Computed values

ScCuCs2Br6 (No. 225) by DD-r2SCANH with spin-orbit coupling => excess of the least direct gap over the band gap by DD-r2SCANH 0.10 eV
AlNaGe2O6 (No. 81) by r2SCAN => calculated band gap 4.22 eV
CaN6 (No. 97) by DD-RSH-CAM => calculated excess of the least direct gap over the band gap by DD-RSH-CAM 0.00 eV
Li2GeO3 (No. 36) by r2SCAN0 => calculated band gap 7.01 eV [experimental value: optical gap = 6.0 eV]
BeCuCs2F6 (No. 166) by r2SCAN (remark: the magnetic order is undecided) => largest atomic moment 0.74 μB, magnetisation 0.00 T, lead of parallel spins over the best other order 0.0 meV per magnetic atom
CaRbAs (No. 62) by r2SCAN+rVV10 => shear modulus 18 GPa, Young's modulus 44 GPa
WRaO4 (No. 88) by PBE => volume 18.5 Å³/atom
Ti3Ba3O10 (No. 123) by PBE => volume 13.3 Å³/atom
Na2ZnSn2S6 (Fdd2) by r2SCAN+rVV10 => volume 25.1 Å³/atom [experimental value: volume = 25.28 Å³/atom (293 K, diffraction)]
KIO (Cmcm) by r2SCAN+rVV10 => magnetic moment 0.00 μB/atom
NbCo2Pt (I-4m2) by r2SCAN+rVV10 => density 12.56 g/cm³, cohesive energy 6.03 eV/atom, states at Fermi level 0.489 per eV per atom
Sn2LaLi (No. 63) by r2SCAN => volume 25.3 Å³/atom
EuZnAlO4 (R3m) by the free ion's multiplets => free f ion's effective moment at 300 K 3.1 μB
PdBiO2Br (No. 63) by r2SCAN+rVV10 => formation energy -0.87 eV/atom
GaGd3S6 (No. 36) by PBE => volume 23.8 Å³/atom
Ba4Cd5Bi8 (C2/m), no spin by r2SCAN => formation energy -0.58 eV/atom